First-principles data

Calculations on Cu3Ru3NbIr (P3m1) with r²SCAN yield a density ρ of 11.88 g/cm3, a nearest-neighbor distance averaged over all atoms of 2.588 angstrom, a lattice constant a of 5.418 angstrom, a c of 8.566 angstrom, an average distance from Ir to its 12 nearest neighbors of 2.680 angstrom and an average distance from Nb to its 12 nearest neighbors of 2.700 angstrom.
Calculations on F$_\text{C}$ (site 1 of 8) in 24R-silicon carbide (R3m) (4.17% F) with r²SCAN (remark: doubtful) yield a net spin magnetization integrated over the cell of 0.141 μB and a maximum local spin moment of 0.012 μB.
With r²SCAN, we obtain for Ba$_\text{Cs}$ in cubic Cs$_{2}$NaWF$_{6}$ (Fm$\bar{3}$m) (1 in 6) (remark: doubtful: the average over energy may be far from the value at the Fermi level itself, and can even change the other way) a density of electronic states g(E) within roughly 0.4 eV on either side of the Fermi level of 0.746 states/eV per atom.
Calculations on monoclinic LaYSc$_{2}$Cu$_{4}$O$_{8}$ (C2/m) with BEEF-vdW (remark: doubtful) yield an electron effective mass m* of 1.15 mₑ.
With optB88-vdW, we obtain for hexagonal HfCu$_{2}$ (P6/mmm) a density of electronic states g(E) within roughly 0.2 eV on either side of the Fermi level of 0.481 states/eV per atom and a ⟨v$_{F}$⟩ of 4.541 10⁵ m/s.
Calculations on Pb$_\text{Al}$ in monoclinic Zr$_{6}$AlC$_{4}$ (P2$_{1}$/m) (1 in 4) with r²SCAN yield a lattice constant a of 3.397 angstrom, a lattice constant b of 17.83 angstrom, a c of 5.897 angstrom, a mean dopant–neighbour distance over the 6 closest atoms of 2.903 angstrom and a volume change per atom of 0.968 %.
Calculations on the (0 1 0) surface of monoclinic La$_{2}$ScTiO$_{6}$ (P2$_{1}$/c) (11.3 Å film) with HSEsol (remark: doubtful: this k-mesh is coarse for a metal) yield an electron affinity of 1.7 eV.
With HSE, we obtain for PbGe2Si5 (Fmm2) a 50th-percentile optical transition energy of 4.111 eV.
With r2SCAN+D3(BJ), we obtain for an ultrathin sheet of monoclinic WV$_{3}$Se$_{8}$ (Cm) (2 layers) a magnetic moment of 0.2 μB per atom.
Calculations on the (10$\bar{1}$0) surface of NiAs-type magnesium selenide (10.0 Å film) with r²SCAN yield an electron affinity of 3.6 eV.
With rVV10, we obtain for an ultrathin sheet of trigonal HfSn$_{2}$S$_{6}$ (P$\bar{3}$1m) (1 layer) an E$_{form}$ of -0.7 eV/atom.
Calculations on rhombohedral ZnSiO$_{3}$ (zinc metasilicate) (R3c) with HSE yield a harmonic mean of the directional hole effective masses of 2.073 mₑ.
With r²SCAN, we obtain for V$_\text{Cu}^{0}$ in orthorhombic Sr$_{2}$CuF$_{6}$ (Cmce) (36-atom cell, from the pure elements) (remark: doubtful: it includes the strain energy of another functional's geometry) a ΔE$_{f}$ of 4.1 eV.
Calculations on monoclinic La$_{2}$Ir$_{2}$Pt$_{4}$Zn (C2/m) with PET-OMAD-S (machine-learned potential) yield an E$_{form}$ of -0.6 eV/atom.
As measured, Li5SbO5 (C2/m) has a = 9.724, b = 3.984, c = 5.792 Å (powder neutron diffraction, on the paper's own axes). Calculations on Li5SbO5 (C2/m) with HSE yield a lattice constant a of 9.692 angstrom, a lattice constant b of 3.998 angstrom, a c of 5.793 angstrom, a density ρ of 3.698 g/cm3, a nearest-neighbor distance averaged over all atoms of 1.963 angstrom and a β angle of the conventional unit cell of 108.9 degrees.
With HSE, we obtain for the (1 0 0) surface of tetragonal K$_{2}$CdSnS$_{4}$ (I$\bar{4}$) (14.5 Å film) a specific surface energy of 0.2 J/m².